AlO2PrS [P4/mmm]
functional: PET-OMat-S (machine-learned potential)
atomic volume: 14.1 Å³ per atom

CSn5 [P3m1]
functional: RPBE
atomic volume: 31.2 Å³ per atom

N3TiZr2 [C2/m], C2/m order with 44% unlike pairs
functional: PET-OMat-S (machine-learned potential)
atomic volume: 11.3 Å³ per atom

ordered Sn0.4Si0.6 [Cm]
functional: GFN1-xTB (tight binding)
atomic volume: 25.8 Å³ per atom

Co2NiSi2V [Pmn21]
functional: GGA-PBE
atomic volume: 11.8 Å³ per atom

indium(II) telluride (InTe) [Fm-3m], -1% uniaxial strain along [001]
functional: PBE+D3(BJ)
atomic volume: 29.7 Å³ per atom
experiment: unstrained InTe (Fm-3m): volume 29.22 Å³/atom (diffraction)

GeNiPdSi [P4mm]
functional: SevenNet-0 (machine-learned potential)
atomic volume: 13.9 Å³ per atom

AlB3As4 [P-6m2]
functional: SevenNet-l3i5+D3(BJ) (machine-learned potential)
atomic volume: 19.4 Å³ per atom

Ca3MnO4 [P4/mmm]
functional: r2SCAN+rVV10
remark: not the ground state
atomic volume: 12.9 Å³ per atom

hcp magnesium metal, +0.75% uniaxial strain along [11-20]
functional: MACE-MPA-0 (machine-learned potential)
atomic volume: 22.8 Å³ per atom
experiment: unstrained Mg (P63/mmc): volume 23.79 Å³/atom (diffraction)

trigonal Se [P3221]
functional: PBE+D3(BJ)
atomic volume: 24.2 Å³ per atom
experiment: volume 27.10 Å³/atom (diffraction)

ordered In0.75Ga0.25P [P-43m]
functional: rSCAN
atomic volume: 24.2 Å³ per atom